First-principles data

WC gives chalcopyrite CuGaTe2 a compression modulus of 56 GPa. Measurements on CuGaTe2 (I-42d) find a bulk modulus of 44 GPa (chalcopyrite).

MACE-MPA-0 (machine-learned potential) predicts that a 2D slab of MoReS3Se (biaxial in-plane strain ε = +0.5%) has a strain energy Es of 0.913 meV/atom and a mean in-plane stress (σxx + σyy)/2 (negative in compression) of 0.957 N/m.

GGA-PBEsol gives Zn2Al2O5 [#194] an effective mass of electrons of 0.30 m0.

PBEsol+D3(BJ) predicts that Mg5ZnO6 [#65] has a calculated band gap of 2.93 eV.

GGA-PBEsol gives Pt5Co4Pd [#83] a total magnetic moment per atom of 0.97 Bohr magnetons per atom.

GGA-PBE predicts that Li2ScTaS4 [#10] (uniaxial [010] strain of +3%) has a largest Li–ligand distance in the first coordination shell of 2.636 angstrom and a mean strain normal to the load axis of -0.611 %.

GFN1-xTB (tight binding) predicts that Co2Ni3Si10 [#139] (-1.5% equibiaxial strain in (001)) has a strain energy Es of 1.270 meV/atom and an average in-plane normal stress (+ tensile, − compressive) of -0.340 GPa.

RPBE predicts that TiTaRuPt [#47] has a formation energy of -0.57 eV atom⁻¹.

MACE-MPA-0 (machine-learned potential) gives Mn5Co4Pd [P4/m] a compression modulus of 169 GPa.

PBE+D3(BJ) gives cubic Li3Bi [#225] (+2.4% equibiaxial strain in (001)) a wavenumber of the lowest-lying optical phonon at the Brillouin zone centre (negative if imaginary) of 170.8 cm-1.

DFT-LDA gives GaPO4 [#20] (+1.6% [010] uniaxial strain, lateral dimensions fixed) a hole effective mass (harmonic mean over directions) of 3.357 m0.

MS2 predicts that tetragonal PbTiO3 (remark: doubtful: it relaxed to a cell whose proportions differ from the given one's by over 8%) has a formation energy of -2.48 eV atom⁻¹. Experimentally, it has a formation enthalpy of -1198.7 kJ/mol, or -2.4847 eV/atom (macedonite, 298.15 K).

rSCAN predicts that CoPtNi2 [P4mm] has a total magnetic moment per atom of 0.93 Bohr magnetons per atom.

GGA-PBE gives a 2D slab of NbSe2 (same cell size and shape as MoSe2) a N(E) within ~0.2 eV of EF of 0.954 states/eV per atom.

GGA-PBE predicts that ordered Ge0.75Si1.25C [#6] has an average volume per atom of 13.8 Å3/atom.

GGA-PBE gives LiAg3O2 [#72] (+2% equibiaxial strain in (001)) a largest O–ligand distance in the first coordination shell of 2.168 angstrom and a lattice strain perpendicular to the (001) planes of -1.221 %.

GGA-PBE gives Ba2Ti2N3F3 [#8] a lattice parameter along the a axis of 5.803 angstrom, a unit cell dimension b of 5.813 angstrom, a c-axis lattice parameter of 8.967 angstrom, a ρ of 5.154 g cm⁻³, a mean nearest-neighbour distance of 2.112 angstrom and a cell angle beta (conventional cell) of 90.43 deg.

non-SCC DFTB (tight binding) gives α-quartz SiO2 [P3221] (+1.6% biaxial strain in the (0001) plane) an average volume per atom of 12.7 Å3/atom. As measured, unstrained SiO2 (P3221) has a volume of 12.58 Å³/atom (298 K, diffraction).

GGA-PBEsol predicts that Pt [Fm-3m] has an average volume per atom of 15.1 Å3/atom. In experiments on it, the volume is 15.08 Å³/atom (diffraction).

CHGNet 0.3.0 (machine-learned potential) predicts that CeB3C3 [#160] (+3% equibiaxial strain in (0001)) (remark: doubtful: it relaxed to a cell whose proportions differ from the given one's by over 8%) has a strain energy Es of 2.883 meV/atom and an average in-plane normal stress (+ tensile, − compressive) of 1.461 GPa.

RPBE predicts that InScN2 [P3m1] (at 6 GPa) has an average volume per atom of 15.0 Å3/atom.

PBE+U predicts that Eu2Ni7In16 [#65] has a formation energy of -0.19 eV atom⁻¹.

GGA-PBEsol predicts that DyRh3C [Pm-3m] has a ρ of 11.48 g cm⁻³, a mean nearest-neighbour distance of 2.230 angstrom, a lattice parameter along the a axis of 4.120 angstrom and a mean Dy-site bond distance (CN = 12) of 2.913 angstrom.

GW (G0W0 from PBEsol) gives half-Heusler TiCoSb (-3% equibiaxial strain in (111)) a calculated direct band gap of 2.085 eV.